DFT results

formula, symmetry, functional, remark, result, measured
GaAgPd2, P4/mmm, DFT (r2SCAN), -, E_form -0.5 eV per atom, -
CrRu3Si3Te, R3, DFT (r2SCAN), -, maximum atomic magnetic moment μ_max 2.94 μ_B; saturation magnetization 0.00 T; magnitude of the spin polarization at the Fermi level 0.0 %; energy gain of the FM state over the most stable alternative spin configuration -18 meV per magnetic atom, -
ZrO2, P42/nmc, r2SCAN+rVV10, -, V/N 11 A^3/atom, volume = 11.16 Å³/atom (diffraction)
InCo2LiS4, P-3m1, r2SCAN+rVV10, -, maximum atomic magnetic moment μ_max 2.25 μ_B; saturation magnetization 0.00 T; energy gain of the FM state over the most stable alternative spin configuration -126 meV per magnetic atom, -
"Fe3O4 (iron(II,III) oxide)", P2/m, r2SCAN+U, -, maximum atomic magnetic moment μ_max 3.98 μ_B; saturation magnetization 0.00 T; energy gain of the FM state over the most stable alternative spin configuration -78 meV per magnetic atom, "Fe3O4 (Fd-3m): ordered moment = 3.6 μB (single crystal, for Fe, 298 K, B (octahedral) site, possibly 1.2% Ti, room temperature uncertain); Fe3O4 (spinel, Fd-3m): saturation magnetisation = 0.6 T (298 K)"
Rb2ZnBr4, P21/m, r2SCAN+rVV10, -, K_0 14 GPa, -
PtAg2Br4, Cmce, r2SCAN+rVV10, -, V/N 26 A^3/atom, -
FeMn2Cl6, P42/mnm, PBE+U, -, V/N 23 A^3/atom, -
NaF, Cmcm, hybrid DFT (HSE06), -, calculated minimum vertical gap between the valence and conduction bands 8.17 eV, NaF (Fm-3m): band gap = 11.9 eV
IrThGe2Si, Imm2, DFT (r2SCAN), -, theoretical density 10.46 g/cm³; E_hull (compound itself excluded from the hull) 70 meV atom⁻¹; cohesive energy E_c 5.81 eV per atom; density of states at the Fermi energy 0.31 per eV per atom, -
NiUSi, Pnma, DFT (r2SCAN), -, theoretical density 10.71 g/cm³; E_hull (compound itself excluded from the hull) 34 meV atom⁻¹; cohesive energy E_c 5.48 eV per atom; density of states at the Fermi energy 0.95 per eV per atom, -
CsRbPd2F6, Fm-3m, r2SCAN+rVV10, -, net magnetic moment μ 0.0 μB per atom, -
Al6Li3O8, P-3m1, DFT (r2SCAN), -, theoretical density 3.37 g/cm³; E_hull (compound itself excluded from the hull) 58 meV atom⁻¹; cohesive energy E_c 5.58 eV per atom; density of states at the Fermi energy 0.04 per eV per atom, -
HfGeO4 (hafnium germanate), I41/amd, DFT (PBE), -, V/N 12 A^3/atom, HfGeO4 (I41/a): volume = 10.34 Å³/atom (diffraction)
Ca3Al6B8O24, R3, DFT (r2SCAN), -, ε_elec from r2SCAN 2.30, -
MnLiSb, P4/nmm, r2SCAN+rVV10, -, E_form -0.5 eV per atom, -
NiGaF6, R-3, r2SCAN+U, -, E_form -2.4 eV per atom, -
RuMn3N, P-4m2, DFT (PBE), -, calculated band gap E_g 0.0 eV, -
ordered Cs0.2Rb0.8Br, Cmcm, DFT (r2SCAN), -, theoretical density 3.27 g/cm³; E_hull (compound itself excluded from the hull) 19 meV atom⁻¹; cohesive energy E_c 3.01 eV per atom, -
Cu4KS3, P4/mmm, HSEsol, -, theoretical density 4.77 g/cm³; E_hull (compound itself excluded from the hull) 7 meV atom⁻¹, "density = 4.565 g/cm³ (tetragonal, X-ray density)"
Au2RhMg3Ho3, P-62m, DFT (r2SCAN), 4f moments left out, net magnetic moment μ 0.0 μB per atom, -
BaMgSn5, Cc, DFT (PBE), -, V/N 36 A^3/atom, -
MnCa2SbO6, P-1, DFT (r2SCAN), -, K_0 156 GPa, -
CuKPo, P63/mmc, DFT (PBE), -, theoretical density 5.34 g/cm³; cohesive energy E_c 2.69 eV per atom; density of states at the Fermi energy 0.01 per eV per atom, -